Computed values

Formula; Symmetry; Functional; Volume [Å³/atom]; expt.
paratellurite (tellurium dioxide); -; r²SCAN+rVV10; 14.6; volume 14.70 Å³/atom (diffraction)
Mn3Co2; R-3m; DFT (r2SCAN); 12.3; -
K2ZnCl4 (potassium zinc chloride); Pnma, No. 62; r²SCAN+rVV10; 27.4; volume 27.97 Å³/atom (diffraction)
Sc3AsS; Pnma; DFT (r2SCAN); 19.1; -
Pd3Se4; Fd-3m, No. 227; DFT (r2SCAN); 20.9; -
Fe3SnSi; R-3m; DFT (r2SCAN); 14.6; -
Zr3AlN; Cmcm, No. 63; DFT (PBEsol); 17.1; -
CaBeSi2N4; I-4, No. 82; DFT (r2SCAN); 10.3; -
CdI2-type germanium diiodide; -; r²SCAN+U+rVV10; 35.5; GeI2 (P-6m2): volume 32.94 Å³/atom (diffraction)
HoFeI; R-3m, No. 166; r²SCAN+rVV10; 25.9; -
MnPd2; Pnma, No. 62; DFT (r2SCAN); 14.9; -
La2TlIn; P4/mmm; DFT (r2SCAN); 31.2; -